Crystal & Symmetry & System & Functional & Remark & Result & experiment \\
\hline
Sn$_{6}$AlGaN$_{2}$ & Amm2 & - & SevenNet-0 (machine-learned potential) & doubtful: it relaxed to a cell whose proportions differ from the given one's by over 8% & lowest optical phonon at the zone centre (negative if imaginary) -218.6 cm⁻¹ & - \\
CdMg$_{2}$ZnTe$_{4}$ & Pmm2 & - & MS1 & - & calculated band gap 1.87 eV & - \\
Cr$_{4}$Cu$_{2}$CN & Pmm2 & - & GGA-PBEsol & - & lattice constant a 2.711 Å; lattice constant b 3.867 Å; lattice constant c 7.740 Å; density 7.389 g/cm³; mean distance to the nearest neighbour 2.030 Å; shortest distance from C to its first shell of neighbours 1.872 Å & - \\
InS & Pnnm & +3% uniaxial strain along [100] & HSE & - & lattice constant a 5.028 Å; lattice constant b 10.49 Å; lattice constant c 3.940 Å; density 4.694 g/cm³; mean distance to the nearest neighbour 2.517 Å; shortest distance from In to its first shell of neighbours 2.517 Å & InS (Pnnm): a = 4.443, b = 10.642, c = 3.94 Å (diffraction, on the paper's own axes); unstrained InS (Pnnm): density = 5.18 g/cm³ \\
Cd$_{3}$HgTe$_{4}$ & Fmm2 & +1.5% [110] uniaxial strain & WC & - & calculated band gap 0.24 eV & Cd0.75Hg0.25Te (alloy, F-43m): optical gap = 1.15 eV (film, electrodeposited as x = 0.72, annealed at 300 C with Hg loss, optical absorption) \\
Ta3Os & Pm-3n & - & BLYP & - & calculated band gap 0.00 eV & - \\
Co$_{2}$PtCu$_{2}$ & R-3m & - & r²SCAN-L & - & density of states within about 0.2 eV of the Fermi level 0.828 states/eV per atom; spin polarisation near the Fermi level -63.45 %; largest spin moment on one atom 1.793 μB & - \\
silver antimony telluride (AgSbTe$_{2}$) & Cmmm & - & HSE12 & - & density of states within about 0.2 eV of the Fermi level 0.228 states/eV per atom; mean Fermi velocity 9.551 10⁵ m/s & - \\
güggenite (MgCu$_{2}$O$_{3}$) & - & -0.5% [100] uniaxial strain & r²SCAN & - & lattice constant a 4.007 Å; lattice constant b 9.348 Å; lattice constant c 3.168 Å; density 5.580 g/cm³; mean distance to the nearest neighbour 1.935 Å; shortest distance from Cu to its first shell of neighbours 1.906 Å & MgCu2O3 (Pmmn): a = 4, b = 9.35, c = 3.19 Å (diffraction, on the paper's own axes) \\
IrSn$_{2}$ & Fm-3m & - & PET-MAD-S 1.6 (machine-learned potential) & - & formation energy -0.29 eV per atom & - \\
YNi2P2 & P4/nmm & on the lattice of YIr2P2 & SCAN & - & calculated band gap 0.00 eV & - \\
Mg$_{7}$In & P-6m2 & - & HSE & doubtful: the k-mesh, or the interpolation on it, may be too coarse & density of states within about 0.2 eV of the Fermi level 0.307 states/eV per atom & - \\